According to PBEsol+SOC, BaLa₂Se₃ in P3̄m1 has a density of states within about 0.2 eV of the Fermi level of 0.458 states/eV per atom. Experimentally, LaFeO3 (orthorhombic perovskite, Pnma) at ambient pressure has an ordered moment of 4.6 μB (for Fe). At the DFT (PBEsol) level, rhombohedral LaFeO₃ in R3̄c (at 7.5 GPa) shows a density of states within about 0.2 eV of the Fermi level of 0.559 states/eV per atom, a spin polarisation near the Fermi level of -62.53 % and a largest spin moment on one atom of 2.258 μB. According to rev-vdW-DF2, Sr₂IrGe in Amm2 has a density of states within about 0.2 eV of the Fermi level of 0.615 states/eV per atom and a mean Fermi velocity of 3.551 10⁵ m/s. At the DFT (PBEsol) level, AgCdBi in C2/m shows a density of states within about 0.2 eV of the Fermi level of 0.224 states/eV per atom, a shear modulus (Hill average) of 12.61 GPa, a Young's modulus (Hill average) of 35.33 GPa, a Poisson's ratio (Hill average) of 0.401, a longitudinal speed of sound in a polycrystal of 2.794 km/s and a transverse speed of sound in a polycrystal of 1.135 km/s. At the DFT (r2SCAN) level, NiSn₄ in I4/mmm (-2.4% biaxial strain in the (001) plane) shows a density of states within about 0.2 eV of the Fermi level of 0.423 states/eV per atom and a mean in-plane stress, positive in tension of -4.460 GPa. At the SCAN level, CaIrCuSi₂ in I4̄m2 shows a density of states within about 0.2 eV of the Fermi level of 0.386 states/eV per atom. According to HSEsol, CoNi₂Ga in P4/mmm (on the lattice of PtNi2Ga) has a density of states within about 0.2 eV of the Fermi level of 0.392 states/eV per atom, a spin polarisation near the Fermi level of -27.38 % and a largest spin moment on one atom of 2.015 μB. According to DFT (LDA), In₄N₃Sb in Pm has a density of states within about 0.2 eV of the Fermi level of 0.169 states/eV per atom. At the SCAN+rVV10 level, ZrRuSe in F4̄3m shows a density of states within about 0.2 eV of the Fermi level of 0.097 states/eV per atom. Experiment gives ScCo2Sn (Fm-3m) at ambient pressure an ordered moment of 0.55 μB (for Co, magnetization at 5 K). According to OFR2, ScCo2Sn in Fm-3m (at 15 GPa) has a density of states within about 0.2 eV of the Fermi level of 0.327 states/eV per atom, a mean Fermi velocity of 4.552 10⁵ m/s, a spin polarisation near the Fermi level of 83.54 % and a largest spin moment on one atom of 0.659 μB. At the hybrid DFT (HSE06) level, CaCuGeSi₂ in I4mm shows a density of states within about 0.2 eV of the Fermi level of 0.171 states/eV per atom. At the WC level, Ta₃Ga in P4/mmm shows a density of states within about 0.2 eV of the Fermi level of 0.515 states/eV per atom. According to DFT (PBEsol), C11b Cr₂Al (+1% uniaxial strain along [100]) has a density of states within about 0.2 eV of the Fermi level of 0.858 states/eV per atom, a mean Fermi velocity of 2.697 10⁵ m/s, an energy relative to the unstrained cell of 1.103 meV/atom and a uniaxial stress, positive in tension of 2.849 GPa. According to BLYP, Sn₂GeSi in Pmm2 (-2.25% uniaxial strain along [010], other dimensions held) has a density of states within about 0.2 eV of the Fermi level of 0.102 states/eV per atom, an energy relative to the unstrained cell of 3.932 meV/atom and a uniaxial stress, positive in tension of -1.921 GPa. According to DFT (r2SCAN), Cu3AlNi2 in P3m1 (on the lattice of Ru3AlNi2) has a density of states within about 0.2 eV of the Fermi level of 0.608 states/eV per atom, a spin polarisation near the Fermi level of -35.46 % and a largest spin moment on one atom of 0.884 μB. According to DFT (r2SCAN), SrGaP in P4/nmm (on the lattice of SrSnP) has a density of states within about 0.2 eV of the Fermi level of 0.166 states/eV per atom. According to optB88-vdW, Hf2ZrGa3 in Cmmm (+2.25% biaxial strain in the (001) plane) has a density of states within about 0.2 eV of the Fermi level of 0.737 states/eV per atom, an energy relative to the unstrained cell of 10.48 meV/atom and a mean in-plane stress, positive in tension of 3.801 GPa. According to rVV10, Sc₂Al₂BiSb in I4mm has a density of states within about 0.2 eV of the Fermi level of 0.431 states/eV per atom. At the rev-vdW-DF2 level, Ta4GeSn3 in P-43m (remark: doubtful) shows a density of states within about 0.2 eV of the Fermi level of 1.013 states/eV per atom. At the DFT (PBEsol) level, Ba in Im3̄m (+1.5% biaxial strain in the (001) plane) shows a density of states within about 0.2 eV of the Fermi level of 1.293 states/eV per atom, a mean Fermi velocity of 3.724 10⁵ m/s, a Drude plasma energy (mean over directions) of 2.981 eV, a Drude plasma energy (in the basal plane) of 2.996 eV, a Drude plasma energy (along c) of 2.950 eV and a resistivity times mean free path, ρλ (mean over directions) of 23.25 10⁻¹⁶ Ω m². According to hybrid DFT (HSE06), WAs₂ in C2/m (+1.2% biaxial strain in the (010) plane) has a density of states within about 0.2 eV of the Fermi level of 0.228 states/eV per atom, an energy relative to the unstrained cell of 5.715 meV/atom and a mean in-plane stress, positive in tension of 4.571 GPa. According to DFT (PBEsol), Re3S3SeTe2 in Cm has a density of states within about 0.2 eV of the Fermi level of 0.233 states/eV per atom, a spin polarisation near the Fermi level of 18.58 % and a largest spin moment on one atom of 0.481 μB. At the DFT (r2SCAN) level, Si₃Sn in I4/mmm shows a density of states within about 0.2 eV of the Fermi level of 0.478 states/eV per atom, a mean Fermi velocity of 14.25 10⁵ m/s, a Drude plasma energy (mean over directions) of 14.16 eV, a Drude plasma energy (in the basal plane) of 14.70 eV, a Drude plasma energy (along c) of 13.00 eV and a resistivity times mean free path, ρλ (mean over directions) of 4.307 10⁻¹⁶ Ω m². According to WC, ScCo₂B₂ in Fddd has a density of states within about 0.2 eV of the Fermi level of 0.567 states/eV per atom. At the vdW-DF3-opt1 level, Ti3Sn in Pm-3m shows a density of states within about 0.2 eV of the Fermi level of 1.478 states/eV per atom. According to r2SCAN+SOC, cubic BaFeO₃ in Pm3̄m (+1.2% biaxial strain in the (111) plane) has a density of states within about 0.2 eV of the Fermi level of 0.142 states/eV per atom, a largest spin moment on one atom of 3.472 μB and a largest orbital moment on one atom, in size of 0.015 μB. According to DFT (r2SCAN), RuAg3 in P-6m2 has a density of states within about 0.2 eV of the Fermi level of 0.495 states/eV per atom and a spin polarisation near the Fermi level of -33.88 %. At the DFT (r2SCAN) level, Co₄Si in I4/m (-0.5% uniaxial strain along [001]) shows a density of states within about 0.2 eV of the Fermi level of 0.725 states/eV per atom, a spin polarisation near the Fermi level of -53.00 %, a largest spin moment on one atom of 1.671 μB, an energy relative to the unstrained cell of 0.163 meV/atom and a uniaxial stress, positive in tension of -0.775 GPa. At the rVV10 level, ZrTe₂ in R3̄m (+1% biaxial strain in the (0001) plane, other dimensions held) shows a density of states within about 0.2 eV of the Fermi level of 0.287 states/eV per atom, a mean Fermi velocity of 4.221 10⁵ m/s, an energy relative to the unstrained cell of 1.430 meV/atom and a mean in-plane stress, positive in tension of 0.748 GPa. At the N12 level, AgZnBi in C2/m (remark: doubtful) shows a density of states within about 0.2 eV of the Fermi level of 0.270 states/eV per atom. At the DFT (LDA) level, Ga₃AsSb₂ in P3m1 (at 2 GPa) shows a density of states within about 0.2 eV of the Fermi level of 0.032 states/eV per atom. At the DFT (PBEsol) level, Fe₉Ge in C2/m (at 10 GPa) shows a density of states within about 0.2 eV of the Fermi level of 0.945 states/eV per atom, a spin polarisation near the Fermi level of 4.64 % and a largest spin moment on one atom of 2.249 μB.